polar orthorhombic (space group No. 29) ZrO$_{2}$ co-substituted with La (3.12% of cation sites) and Y (3.12% of cation sites) plus compensating O-site vacancies (1.56% of O sites) (fully relaxed Zr$_{30}$LaYO$_{63}$ supercell, one special quasi-random structure) was studied in r²SCAN+rVV10 (remark: not checked against measurements), where its lattice constant a equals 5.287 Å, its b lattice parameter equals 5.077 Å and its unit-cell parameter c equals 5.115 Å.
Within HSE, w-ZnO:Sr with Sr at 25% of cation sites (fully relaxed Zn$_{36}$Sr$_{12}$O$_{48}$ supercell, one special quasi-random structure) (remark: not checked against measurements) is found to have a lattice constant a of 3.426 Å and a unit-cell parameter c of 5.387 Å.
layered hexagonal phase of AlN with hafnium on 12.5% of the cation sites and a compensating cation-vacancy concentration of 4.17% of those sites, constrained to stay flat (fully relaxed Al$_{40}$Hf$_{6}$N$_{48}$ supercell, one special quasi-random structure) was studied in GGA-PBEsol (remark: not checked against measurements), where its lattice constant a equals 3.356 Å and its unit-cell parameter c equals 4.234 Å.
Within LDA, polar orthorhombic (Pca21) ZrO$_{2}$ with Y on 6.25% of the cation sites and F on 3.12% of the anion sites (fully relaxed Zr$_{30}$Y$_{2}$O$_{62}$F$_{2}$ supercell, one special quasi-random structure) (remark: not checked against measurements) is found to have a lattice constant a of 5.228 Å, a b lattice parameter of 5.032 Å and a unit-cell parameter c of 5.055 Å.
zinc blende Zn$_{0.67}$Mg$_{0.33}$O doped with 8.33% Sr on the cation sites (fully relaxed Zn$_{28}$Mg$_{16}$Sr$_{4}$O$_{48}$ supercell, one special quasi-random structure) was studied in r²SCAN+rVV10 (remark: not checked against measurements), where its lattice constant a equals 4.613 Å.
Within r²SCAN, layered hexagonal (held flat) AlN with Ca on 12.5% of the cation sites and Ge on 12.5% of the cation sites (stress-free, one quasi-random Al36Ca6Ge6N48 cell) (remark: not checked against measurements) is found to have a lattice constant a of 3.379 Å and a unit-cell parameter c of 4.294 Å.
wurtzite GaN with Gd on 8.33% of the cation sites ((0001) film at +3% biaxial strain, one quasi-random Ga44Gd4N48 cell) was studied in LDA (remark: not checked against measurements), where its lattice constant a equals 3.305 Å and its unit-cell parameter c equals 5.082 Å.
polar orthorhombic (Pca21) Hf0.5Zr0.5O2 with La on 6.25% of the cation sites and compensating vacancies on 1.56% of the O sites ((111) film at 0% biaxial strain, one quasi-random Hf15Zr15La2O63 cell) was studied in r²SCAN (remark: not checked against measurements), where its lattice constant a equals 5.294 Å, its b lattice parameter equals 5.081 Å and its unit-cell parameter c equals 5.129 Å.
Sr-substituted ZnO in the layered hexagonal phase, kept flat, with Sr at 16.7% cation-site occupancy (fully relaxed Zn$_{40}$Sr$_{8}$O$_{48}$ supercell, one special quasi-random structure) was studied in r²SCAN (remark: not checked against measurements), where its lattice constant a equals 3.527 Å and its unit-cell parameter c equals 4.694 Å.
perovskite-phase SrTiO$_{3}$ with Mg occupying 1 of the Sr sites in 8 formula units (stress-free, space group Amm2, pseudocubic axes a ≤ b ≤ c) was studied in r²SCAN+rVV10 (remark: not checked against measurements), where its a equals 3.845 Å, its b-axis lattice constant equals 3.923 Å, its c-axis length equals 3.923 Å, its V per formula unit equals 59.17 Å³, its mean interoctahedral B–X–B bond angle equals 165.8 deg and its max(abs(α − 90°), abs(β − 90°), abs(γ − 90°)) equals 0.8 deg.
a periodic (110) heterostructure of alternating SrTiO$_{3}$ and BaZrO$_{3}$ perovskite layers ((m, n) = (2, 2) cation planes, stress σ = 0, SG P2, a$_{pc}$ ≤ b$_{pc}$) was studied in LDA (remark: not checked against measurements), where its a equals 3.986 Å, its b-axis lattice constant equals 4.002 Å, its c-axis length equals 4.063 Å, its V per formula unit equals 64.82 Å³, its mean interoctahedral B–X–B bond angle equals 169.3 deg and its max(abs(α − 90°), abs(β − 90°), abs(γ − 90°)) equals 0.1 deg.
In experiments on La3Te4 (I-43d), a = 9.626 Å (cubic Th3P4 type, 300 K, powder XRD Rietveld). Th3P4-type La$_{3}$Te$_{4}$ was studied in r²SCAN (remark: without dispersion, so weakly bound layers or chains may lie too far apart), where its a equals 9.719 Å.
Within LDA, zinc blende Ga$_{0.75}$Sc$_{0.25}$N doped with 8.33% La on the cation sites (fully relaxed Ga$_{32}$Sc$_{12}$La$_{4}$N$_{48}$ supercell, one special quasi-random structure) (remark: not checked against measurements) is found to have a lattice constant a of 4.624 Å.
wurtzite GaN with Mg on 18.8% of the cation sites and compensating vacancies on 6.25% of the N sites (stress-free, one quasi-random Ga39Mg9N45 cell) was studied in GGA-PBEsol (remark: not checked against measurements), where its lattice constant a equals 3.241 Å and its unit-cell parameter c equals 5.228 Å.
Within r²SCAN+rVV10, anatase TiO2 ((112) film at -2% biaxial strain, space group C2/c, the ideal anatase cell's axes a ≤ b) (remark: not checked against measurements) is found to have an a of 3.764 Å, a b-axis lattice constant of 3.764 Å, a c-axis length of 9.431 Å, a V per formula unit of 33.36 Å³ and a max(abs(α − 90°), abs(β − 90°), abs(γ − 90°)) of 1.9 deg.
tetragonal BaNi$_{2}$P$_{4}$ was studied in r²SCAN, where its a equals 6.532 Å and its c-axis length equals 5.755 Å.